DFT results

crystal & space group & system & observed & theory & remark & result \\
\hline
AlB$_{4}$As$_{5}$ & R3m, no. 160 & - & - & PET-OMat-S (machine-learned potential) & - & incompressibility 104 GPa \\
Rb$_{2}$NaRhI$_{5}$Br & Cm, no. 8 & - & - & r²SCAN & doubtful & electron effective mass m* 0.92 mₑ \\
NaCO3 & #167 & - & - & SevenNet-l3i5 (machine-learned potential) & - & E$_{form}$ -1.40 eV per atom \\
Cr$_{2}$Mn$_{3}$Al & P4/mmm, no. 123 & at 10 GPa & - & r²SCAN & - & volumetric change -3.616 % \\
B1 RbCl & - & - & RbCl (Fm-3m): highest zone-centre phonon = 118 cm⁻¹ (film, far-infrared transmission) & GGA-PBEsol & without LO-TO splitting & top zone-centre optical mode 114 1/cm \\
NaTaN$_{2}$ & R$\bar{3}$m, no. 166 & - & - & PBE0@PBE & - & calculated direct band gap 3.735 eV \\
A15 V$_{3}$Sn & - & - & - & PET-MAD-S 1.6 (machine-learned potential) & - & lowest ω$_{opt}$(Γ) (< 0 if imaginary) 79.11 1/cm \\
YNi4Cu & F-43m & - & - & GGA-PBEsol & - & volume 12.9 Å³/atom \\
In$_{2}$GaAsSb$_{2}$ & P$\bar{4}$m2, no. 115 & - & - & B3PW91 & doubtful: the run may have ended in a false, metastable or unconverged electronic or spin state & calculated direct band gap 0.314 eV \\
Mn$_{3}$PtN antiperovskite & - & - & - & r²SCAN & not the ground state & E$_{form}$ -0.61 eV per atom \\
Na$_{4}$H$_{2}$O$_{2}$BrCl & Pm, no. 6 & uniaxial strain ∥ [010]: -3% & - & HSE & - & calculated E$_{gap}$ 4.68 eV \\
Rb$_{2}$TlPO$_{4}$ & Imm2, no. 44 & - & - & LDA & - & E$_{form}$ -2.14 eV per atom \\
Ti$_{3}$ZnGa$_{3}$Ge$_{2}$ & P$\bar{6}$2m, no. 189 & - & - & AM05 & - & calculated E$_{gap}$ 0.00 eV \\
PtAu$_{5}$ & C2/m, no. 12 & at 8 GPa & - & HSE & - & electronic DOS in a window of about ±0.2 eV centered on the Fermi energy 0.253 states/eV per atom \\
CaIn$_{2}$PbI$_{6}$ & R3, no. 146 & - & - & HSE & - & E$_{form}$ -1.01 eV per atom \\
V$_{3}$WGa$_{2}$C$_{2}$ & P3m1, no. 156 & - & - & optB88-vdW & doubtful: it includes the strain energy of another functional's geometry & E$_{form}$ -0.42 eV per atom \\